{"compound": "ordered Sr0.5Ca0.5TiO3", "space_group": "Cmcm, orthorhombic", "system": "iron dopant on a titanium site (FeTi), with 25% iron", "method": "DFT-PBEsol", "cell parameter a [Å]": 7.618, "lattice constant b [Å]": 7.643, "c [Å]": 7.654, "average distance from the dopant site to its 6 nearest neighbors [Å]": 1.885, "relative change in mean atomic volume [%]": -2.746}
{"compound": "Sn3S2Se4", "space_group": "Cm, monoclinic", "system": "two-dimensional (2D) nanosheet, 1-layer slab", "method": "DFT-r2SCAN", "remark": "doubtful: it includes the strain energy of another functional's geometry", "formation energy per atom [eV per atom]": -0.4}
{"compound": "ordered Mg0.5Cd0.5Se0.25Te0.75", "space_group": "Pmmm, orthorhombic", "system": "neutral antisite cadmium on the magnesium sublattice (CdMg), simulation box of 32 atoms", "method": "DFT-PBEsol", "N(E) within ~0.4 eV of E_F [states/eV per atom]": 0.187}
{"compound": "InGaMgO4", "space_group": "R3m, rhombohedral", "system": "lead dopant on an indium site (PbIn), 1 in every 4 substituted", "method": "PBE+D3(BJ)", "remark": "doubtful: it includes the strain energy of another functional's geometry", "ΔE_sub [eV]": 2.2}
{"compound": "ordered Ga0.75Al0.25As0.5P0.25Sb0.25", "space_group": "Pm, monoclinic", "method": "PET-OMAD-S (machine-learned potential)", "volume [Å^3/atom]": 23}
{"compound": "Mg3Zn2CdTe6", "space_group": "P31m, trigonal", "system": "(10-10)-oriented surface, thickness t = 6.7 Å", "method": "DFT-r2SCAN", "ionization potential [eV]": 5.9}
{"compound": "GeSnSSe", "space_group": "R3m", "system": "(11-20) surface, 4.0 Å film", "method": "DFT-PBEsol", "ionization potential [eV]": 4.9}
{"compound": "AuCuIn", "space_group": "Cmcm, orthorhombic", "method": "DFT-PBE", "formation energy per atom [eV per atom]": -0.1}
{"compound": "pyrochlore cadmium pyrotantalate", "system": "neutral tantalum vacancy (VTa), 44-atom supercell, elemental reference states", "method": "DFT-PBEsol", "E_form [eV]": 17.8}
{"compound": "ordered AlP0.5Sb0.5", "space_group": "R3m, rhombohedral", "system": "(11-20)-oriented surface, thickness t = 8.2 Å", "method": "DFT-HSE06", "E_vac − E_CBM [eV]": 4.1}
{"compound": "Ti3CoPd2Ge3", "space_group": "Amm2, orthorhombic", "system": "(010)-oriented surface, thickness t = 17.2 Å", "method": "DFT-r2SCAN", "N(E) within ~0.2 eV of E_F [states/eV per atom]": 0.662}
{"compound": "InGaAl2N4", "space_group": "Cm", "system": "neutral Ga-on-In antisite (site 1 of 2), 32-atom cell, from the pure elements", "method": "DFT-PBEsol", "E_form [eV]": -1.4}
{"compound": "GaAl2PAs2", "space_group": "Imm2, orthorhombic", "system": "(010)-oriented surface, thickness t = 12.0 Å", "method": "PBE+D3(BJ)", "ionization potential [eV]": 5.3}
{"compound": "Ca3Hg3As2P", "space_group": "P-62m, hexagonal", "method": "DFT-PBEsol", "mass per unit volume [g/cm³]": 7.250, "avg. NN distance r_NN [Å]": 2.890, "cell parameter a [Å]": 7.543, "c [Å]": 4.196, "avg. distance from As to its 9 NNs [Å]": 3.041, "avg. distance from P to its 9 NNs [Å]": 2.881}
{"compound": "CaNiH3", "space_group": "R-3m, rhombohedral", "system": "cadmium dopant on a calcium site (CdCa), 1 in every 7 substituted", "method": "DFT-PBEsol", "cell parameter a [Å]": 4.892, "c [Å]": 6.017, "average distance from the dopant site to its 12 nearest neighbors [Å]": 2.542, "relative change in mean atomic volume [%]": -1.365}
{"compound": "TaMoS2Se2", "space_group": "Cm, monoclinic", "system": "two-dimensional (2D) nanosheet, 1-layer slab", "method": "MS2", "remark": "doubtful", "work function Φ [eV]": 5.8}
{"compound": "ordered Cd0.75Zn0.25S0.5Se0.5", "space_group": "R3m, rhombohedral", "system": "(11-20)-oriented surface, thickness t = 10.3 Å", "method": "Stillinger-Weber (force field)", "surface formation energy [J/m^2]": 0.8}
{"compound": "MnP", "system": "(001) film, about 9 Å thick, with As for the outermost P", "method": "RPBE", "work function Φ [eV]": 4.7}
{"compound": "InGaAlAs3", "space_group": "P3m1", "system": "(11-20) surface, 8.2 Å film", "method": "HSE06@PBE", "calculated band-gap energy [eV]": 1.7}
{"compound": "ZrTiC", "space_group": "R3m, rhombohedral", "system": "(11-20)-oriented surface, thickness t = 6.4 Å", "method": "PW91", "N(E) within ~0.2 eV of E_F [states/eV per atom]": 0.987}
{"compound": "In3Ga3SeS2Te3", "system": "two-dimensional (2D) nanosheet", "method": "DFT-PBE", "remark": "doubtful", "E_vac − E_CBM [eV]": 4.4}
{"compound": "ordered SrClBr0.5I0.5", "space_group": "R3m, rhombohedral", "system": "(11-20)-oriented surface, thickness t = 4.8 Å", "method": "PBE+D3", "calculated lowest direct bandgap [eV]": 4.091}
{"compound": "ordered CuIn0.5Ga0.5S2", "space_group": "I-4, tetragonal", "system": "manganese dopant on a copper site (MnCu) (site 1 of 2), 1 in every 8 substituted", "method": "PET-OMat-S+D3(BJ) (machine-learned potential)", "ΔE_sub [eV]": 0.0}
{"compound": "Zr4CoAu", "space_group": "I422, tetragonal", "system": "(100)-oriented surface, thickness t = 6.7 Å", "method": "DFT-PBE", "avg. NN distance r_NN [Å]": 2.605, "extent of the slab's atomic coordinates along the surface normal [Å]": 4.910, "min. internuclear distance [Å]": 2.501}
{"compound": "ordered W0.75Mo0.25S0.5Se1.5", "space_group": "P3m1, trigonal", "system": "neutral selenium vacancy (VSe) (site 3 of 6), 36-atom supercell, elemental reference states", "method": "PET-OMAD-S+D3(BJ) (machine-learned potential)", "E_form [eV]": 3.2}
{"compound": "SnSe (stannous selenide)", "system": "two-dimensional (2D) nanosheet", "method": "revPBE", "calculated band-gap energy [eV]": 1.3}
{"compound": "PdNiGaAs", "space_group": "Pmn2_1, orthorhombic", "system": "(100)-oriented surface, thickness t = 3.5 Å", "method": "DFT-PBEsol", "N(E) within ~0.2 eV of E_F [states/eV per atom]": 0.449}
{"compound": "orthorhombic tungsten(IV) telluride", "system": "two-dimensional (2D) nanosheet, 2 monolayers", "experiment": "WTe2 (Pmn21): work function = 4.9 eV ((001) face, laser ARPES)", "method": "r²SCAN+D3(BJ)", "work function Φ [eV]": 4.6}
{"compound": "MnP-type NiSi", "space_group": "Pnma", "system": "(001) surface, 11.0 Å film", "experiment": "NiSi (Pnma): work function = 4.84 eV (approximate value)", "method": "DFT-PBE", "work function Φ [eV]": 4.5}
{"compound": "VNbSe5", "space_group": "P2/m, monoclinic", "method": "DFT-PBE", "remark": "doubtful: it includes the strain energy of another functional's geometry", "formation energy per atom [eV per atom]": -0.3}
{"compound": "rhombohedral LaGaO3", "space_group": "R-3c", "system": "(11-20) surface, 11.2 Å film", "method": "RPBE", "ionization potential [eV]": 5.8}
{"compound": "CuAl5", "space_group": "Cmmm", "system": "neutral Cu vacancy, 36-atom cell", "method": "DFT-PBEsol", "N(E) within ~0.4 eV of E_F [states/eV per atom]": 0.388}